Simulation summary

DFT-PBEsol predicts that La₃K₃S₃Te₂Se (space group Cm) has a hole mass (harmonic mean over directions) of 0.683 m_e, a shear modulus (Hill average) of 19.72 GPa, a Young's modulus (Hill average) of 49.49 GPa, a highest zone-centre vibration of the computed cell of 214.3 cm⁻¹, an energy of mixing from KLaSSe and KLaSTe in the R3m structure of 4.079 meV/atom and a Poisson's ratio (Hill average) of 0.255. HSE06+D3(BJ) predicts that AsFCl₂ (space group Cm) (remark: doubtful: it relaxed to a cell whose proportions differ from the given one's by over 8%) has a lowest optical phonon at the zone centre (negative if imaginary) of 56.03 cm⁻¹. Measurements on BaO2 (I4/mmm) find a highest zone-centre phonon of 843 cm⁻¹ (powder, Raman). DFT-PBEsol predicts that tetragonal BaO2 (space group I4/mmm) (remark: without LO-TO splitting) has a highest zone-center phonon of 919 cm⁻¹. PET-OMat-S (machine-learned potential) gives the scandium carbide Sc₂C (space group P3̄m1) ((0001)-plane biaxial strain: +0.5%) an energy relative to the unstrained cell of 0.612 meV/atom and a mean in-plane stress, positive in tension of 1.096 GPa. DFT-HSE06 gives the strontium copper silicide SrCu₃Si₂ (space group P6/mmm) a density of states within about 0.2 eV of the Fermi level of 0.337 states/eV per atom. DFT-PBEsol predicts that ScTi2Al4 (space group I4/mmm) has a formation energy of -0.4 eV per atom. HISS gives TaNbPd intermetallic (space group P4/nmm) a volume of 17 Å³ per atom. DFT-PBEsol predicts that Y₆Hg₂AlIn₃ intermetallic (space group I4mm) has an elastic constant C33 of 82.57 GPa, an elastic constant C44 of 51.01 GPa, a Poisson's ratio (Hill average) of 0.314, a longitudinal speed of sound in a polycrystal of 3.838 km/s, a transverse speed of sound in a polycrystal of 1.998 km/s and an elastic Debye temperature of 228.2 K.